DFT results

Calculations on Ga2AlN3 [P3m1] (+0.8% biaxial strain in the (10-10) plane) with PBEsol yield a V/N of 11.2 Å3/atom.

With PET-MAD-S 1.6 (machine-learned potential), we obtain for PdNiSi$_{2}$ [No. 31] a V/N of 13.4 Å3/atom.

With r2SCAN+D3(BJ), we obtain for MgCd$_{2}$SnO$_{4}$ [No. 38] (+1% uniaxial strain along [010]) a V/N of 14.9 Å3/atom.

With PBE, we obtain for SnSiO$_{4}$ [No. 5] (-1.5% biaxial strain in the (100) plane) a V/N of 18.0 Å3/atom.

Calculations on BiTiO$_{3}$ [No. 221] with SevenNet-l3i5 (machine-learned potential) yield a V/N of 12.3 Å3/atom.

With SevenNet-l3i5 (machine-learned potential), we obtain for MnNi3O4 [P2/m] a V/N of 9.9 Å3/atom.

Calculations on VO$_{2}$(R) with PBEsol yield a V/N of 9.6 Å3/atom. Experiment gives it a volume of 9.77 Å³/atom (diffraction).

With PET-OMAD-S (machine-learned potential), we obtain for L13 Pt$_{3}$Cu a V/N of 14.2 Å3/atom.

With PBEsol, we obtain for Ru7Pt3 [Amm2] (-2.4% uniaxial strain along [001]) a V/N of 13.7 Å3/atom.

With PBE, we obtain for Al$_{2}$S$_{3}$ [No. 167] (+1.5% biaxial strain in the (0001) plane) a V/N of 17.9 Å3/atom.

With PBE, we obtain for Cs$_{2}$SnI$_{6}$ [No. 225] (-0.75% uniaxial strain along [111]) a V/N of 48.4 Å3/atom. As measured, unstrained Cs2SnI6 (Fm-3m) has a volume of 43.67 Å³/atom (293 K, diffraction).

Calculations on hexagonal CrSi$_{2}$ (at 3 GPa) with r2SCAN yield a V/N of 11.4 Å3/atom. As measured, CrSi2 (P6422) at ambient pressure has a volume of 12.02 Å³/atom (diffraction).

With PET-MAD-S 1.6 (machine-learned potential), we obtain for Zn2Sc3AlO8 [R-3m] a V/N of 11.2 Å3/atom.

Calculations on KNaH$_{2}$S$_{2}$ [No. 6] (-1.5% biaxial strain in the (001) plane) with PET-OMat-S (machine-learned potential) yield a V/N of 21.1 Å3/atom.

With r2SCAN, we obtain for 10H-ZnS (started as P63mc (form 1)) a V/N of 19.5 Å3/atom. Measurements on it find a volume of 19.76 Å³/atom (10-layer polytype, diffraction).

With MACE-MPA-0 (machine-learned potential), we obtain for MoCu [No. 166] a V/N of 14.1 Å3/atom.

With MACE-MPA-0+D3(BJ) (machine-learned potential), we obtain for YErV2O8 [I-4] a V/N of 12.0 Å3/atom.

With PBEsol, we obtain for D022 Mn$_{3}$Ga [No. 139] (+3% uniaxial strain along [100]) a V/N of 12.1 Å3/atom.

Calculations on TiTaAlC [P-3m1] with PET-OMat-S (machine-learned potential) yield a V/N of 14.3 Å3/atom.

With PBE, we obtain for CrN [No. 194] a V/N of 8.1 Å3/atom. Experiment gives CrN (Fm-3m) a volume of 8.92 Å³/atom (diffraction).

Calculations on AgNiAsCl [No. 160] (-1.5% biaxial strain in the (0001) plane) with PBEsol yield a V/N of 17.0 Å3/atom.

With PBEsol, we obtain for HfZrO$_{4}$ [No. 115] a V/N of 10.9 Å3/atom.

Calculations on wurtzite BeSe [No. 186] with PBEsol yield a V/N of 16.9 Å3/atom.

With PBEsol, we obtain for Si$_{2}$CGe [No. 115] a V/N of 14.9 Å3/atom.

Calculations on PtZnSeTe [No. 123] with PET-MAD-S 1.6 (machine-learned potential) yield a V/N of 20.5 Å3/atom.

Calculations on hcp K [No. 194] with PBE yield a V/N of 73.7 Å3/atom. In experiments on K (Im-3m), the volume is 75.62 Å³/atom (diffraction).

Calculations on MgZn$_{3}$O$_{4}$ [No. 156] with r2SCAN yield a V/N of 11.8 Å3/atom.

Calculations on AlBN$_{2}$ [No. 156] with PBE yield a V/N of 8.4 Å3/atom.

Calculations on Cu$_{4}$AlSi [No. 187] with PBEsol yield a V/N of 12.2 Å3/atom.

With PBE, we obtain for zinc-blende CdSe [F-43m] (-0.5% uniaxial strain along [110]) a V/N of 29.8 Å3/atom. Experimentally, unstrained CdSe (P63mc) has a volume of 28.05 Å³/atom (diffraction).

With LDA, we obtain for InLiO [P4/mmm] a V/N of 12.6 Å3/atom.

With PET-MAD-S 1.6 (machine-learned potential), we obtain for Ag4Cu5Sn2Sb [Cm] (-3% biaxial strain in the (001) plane) (remark: doubtful: it relaxed to a cell whose proportions differ from the given one's by over 8%) a V/N of 16.2 Å3/atom.